* SnIrFe6 (C2/m): r2SCAN lattice constant a 7.276 Å, lattice constant b 4.203 Å, lattice constant c 7.376 Å, density 10.07 g/cm³, mean distance to the nearest neighbour 2.536 Å, mean distance from Sn to its 8 nearest neighbours 2.633 Å
* Mo2FeKO8 (P-3m1): r2SCAN lattice constant a 5.685 Å, lattice constant c 7.056 Å
* Al2NbTi3N2 (P3m1), tin-on-titanium substitution (site 1 of 3), substituted fraction x = 1/12: r2SCAN lattice constant a 2.989 Å, lattice constant c 14.03 Å, mean distance from the doped site to its 3 nearest neighbours 2.580 Å, change in volume per atom 1.884 %
* InPdLa (P-62m): r2SCAN lattice constant a 7.701 Å, lattice constant c 4.237 Å, density 8.244 g/cm³, mean distance to the nearest neighbour 2.963 Å, shortest distance between two atoms 2.824 Å; vs expt.: a = 7.738, c = 4.144 Å (hexagonal ZrNiAl-type, 300 K, powder XRD)
* SnCdPb2S4 (Pmm2): r2SCAN lattice constant a 4.067 Å, lattice constant b 5.865 Å, lattice constant c 8.220 Å
* Cd6SSe5 (P31m): HSE06 lattice constant a 7.478 Å, lattice constant c 7.035 Å
* ScAgV2O7 (C2): PBEsol lattice constant a 7.265 Å, lattice constant b 8.485 Å, lattice constant c 4.967 Å
* Al3In4P2As5 (Cm), germanium-on-phosphorus substitution (next to 4 In), substituted fraction x = 1/6: r2SCAN lattice constant a 7.176 Å, lattice constant b 4.142 Å, lattice constant c 24.00 Å, mean distance from the doped site to its 4 nearest neighbours 2.580 Å, change in volume per atom 0.493 %